{"formula": "MoAl₄", "sg": "No. 87", "xc": "DFT-r2SCAN", "D(E) averaged from about 0.2 eV below to about 0.2 eV above E_F [states/eV per atom]": 0.479}
{"formula": "RuAl₂", "sg": "No. 225", "xc": "vdW-DF-C09", "D(E) averaged from about 0.2 eV below to about 0.2 eV above E_F [states/eV per atom]": 0.423, "mean Fermi velocity ⟨v_F⟩ [10⁵ m/s]": 7.482}
{"formula": "ScCuCoGa", "sg": "No. 216", "case": "using the ScIrCoGa cell parameters", "xc": "DFT-r2SCAN", "mean nearest-neighbour distance [Å]": 2.637, "mean Cu-site bond distance (CN = 8) [Å]": 2.637}
{"formula": "Ca6Al2C", "sg": "C2/m", "xc": "WC", "remark": "doubtful: it includes the strain energy of another functional's geometry", "formation energy [eV/atom]": -0.07}
{"formula": "Tl2SrPbBr6", "sg": "R3", "xc": "DFT-r2SCAN", "maximum phonon frequency at Γ (simulation cell) [cm^-1]": 146.3, "mixing energy relative to TlPbBr₃ and TlSrBr₃ in the R3c structure [meV atom⁻¹]": 3.992}
{"formula": "Ru2Al3", "sg": "I4/mmm", "xc": "r²SCAN+SOC", "volume [Å³/atom]": 13.5}
{"formula": "boron nitride (BN)", "sg": "No. 42", "xc": "rVV10", "volume [Å³/atom]": 9.2, "experiment": "BN (F-43m): volume = 5.91 Å³/atom (diffraction)"}
{"formula": "ordered InP₀.₁₂₅As₀.₈₇₅", "sg": "No. 160", "xc": "DFT-r2SCAN", "theoretical minimum direct band gap [eV]": 0.164}
{"formula": "RhPt", "sg": "No. 166", "xc": "HISS", "theoretical band gap E_g [eV]": 0.00}
{"formula": "IrAg₃", "sg": "No. 65", "xc": "DFT-r2SCAN", "volume [Å³/atom]": 16.3}
{"formula": "Sn2SSe3", "sg": "C2/m", "xc": "M06-SX", "theoretical minimum direct band gap [eV]": 1.482}
{"formula": "Na₂LiP", "sg": "No. 194", "xc": "DFT-HSE06", "theoretical band gap E_g [eV]": 1.53}
{"formula": "RbSnInBr₆", "sg": "No. 149", "xc": "DFT-HSE06", "C44 [GPa]": 4.32, "maximum phonon frequency at Γ (simulation cell) [cm^-1]": 175.3, "Hill-averaged Poisson ratio": 0.359, "isotropic aggregate V_P [km/s]": 2.047, "transverse elastic wave velocity in the polycrystal [km/s]": 0.961, "Debye temperature Θ_D from the average sound velocity [K]": 94.05}
{"formula": "MgZnSe2", "sg": "P-4m2", "xc": "PBEsol on HSE06 bands + spin-orbit coupling", "orientation-averaged electron mobility at 300 K [cm2/V·s]": 440.9, "electron mobility in the ab plane at 300 K [cm2/V·s]": 441.7, "μ_n (∥ c, T = 300 K) [cm2/V·s]": 439.3, "300 K electron mobility averaged within the strain plane [cm2/V·s]": 441.7, "out-of-plane electron mobility at 300 K under in-plane strain [cm2/V·s]": 439.3, "hole mobility at 300 K averaged over x, y and z [cm2/V·s]": 30.24}
{"formula": "LaZnAsO", "sg": "No. 166", "xc": "DFT-PBEsol", "volume [Å³/atom]": 18.9}
{"formula": "Ba₂RhCu₂", "sg": "No. 166", "xc": "r²SCAN+SOC", "volume [Å³/atom]": 30.8}
{"formula": "ScTiSi", "sg": "No. 129", "xc": "mBEEF", "remark": "doubtful: it includes the strain energy of another functional's geometry", "formation energy [eV/atom]": -0.69}
{"formula": "MnCoNiIn", "sg": "F-43m", "xc": "DFT-HSE06", "C44 [GPa]": 93.62, "maximum site-projected spin moment [Bohr magnetons]": 4.146, "Hill-averaged Poisson ratio": 0.252, "isotropic aggregate V_P [km/s]": 4.844, "transverse elastic wave velocity in the polycrystal [km/s]": 2.791, "Debye temperature Θ_D from the average sound velocity [K]": 379.8}
{"formula": "platinum monoboride (PtB)", "sg": "No. 194", "xc": "HISS", "theoretical band gap E_g [eV]": 0.00}
{"formula": "TiIrGeSi", "sg": "Cmmm", "xc": "optPBE-vdW", "formation energy [eV/atom]": -0.30}
{"formula": "LaCoH₆", "sg": "No. 166", "case": "-0.5% biaxial strain parallel to (0001)", "xc": "DFT-r2SCAN", "remark": "without LO-TO splitting", "top zone-centre optical mode [cm^-1]": 1980}
{"formula": "NbRu₂Al", "sg": "No. 225", "case": "uniaxial strain ∥ [001]: +0.8%", "xc": "DFT-r2SCAN", "D(E) averaged from about 0.2 eV below to about 0.2 eV above E_F [states/eV per atom]": 0.044, "E(ε) − E(0) [meV atom⁻¹]": 1.033, "uniaxial stress σ (positive in tension) [GPa]": 2.833}
{"formula": "Cu6TeSe6", "sg": "R-3m", "xc": "DFT-HSE06", "formation energy [eV/atom]": -0.06}
{"formula": "CaYS₂", "sg": "No. 123", "xc": "DFT (LDA)", "Debye temperature Θ_D from the average sound velocity [K]": 459.2}
{"formula": "KLi₂F₃", "sg": "No. 71", "xc": "AM05", "formation energy [eV/atom]": -3.03}
{"formula": "A15 V3Au", "sg": "Pm-3n", "case": "-1.2% biaxial strain in the (001) plane", "xc": "DFT-PBEsol", "remark": "without LO-TO splitting", "top zone-centre optical mode [cm^-1]": 254}
{"formula": "alpha-Si3N4", "sg": "P31c", "case": "+4.5% biaxial strain in the (11-20) plane, other dimensions held", "xc": "GFN1-xTB (tight binding)", "E(ε) − E(0) [meV atom⁻¹]": 59.64, "direction-averaged in-plane stress σ_ip (positive for tension) [GPa]": 16.93}
{"formula": "Al₃AsSb₂", "sg": "No. 44", "xc": "DFT (LDA)", "remark": "doubtful: it includes the strain energy of another functional's geometry", "formation energy [eV/atom]": -0.25}
{"formula": "CaZnO₂", "sg": "No. 123", "xc": "DFT-PBEsol", "lowest optical phonon frequency at Γ (imaginary shown as negative) [cm^-1]": -305.5}
{"formula": "Th₂NAsO", "sg": "No. 156", "xc": "PBE0", "theoretical minimum direct band gap [eV]": 2.393}
{"formula": "NaAuBaTe₂", "sg": "No. 13", "xc": "optPBE-vdW", "bulk elastic modulus [GPa]": 24}
{"formula": "Mg₃SnTe₄", "sg": "No. 121", "xc": "r²SCAN+SOC", "remark": "doubtful: it includes the strain energy of another functional's geometry", "formation energy [eV/atom]": -0.75}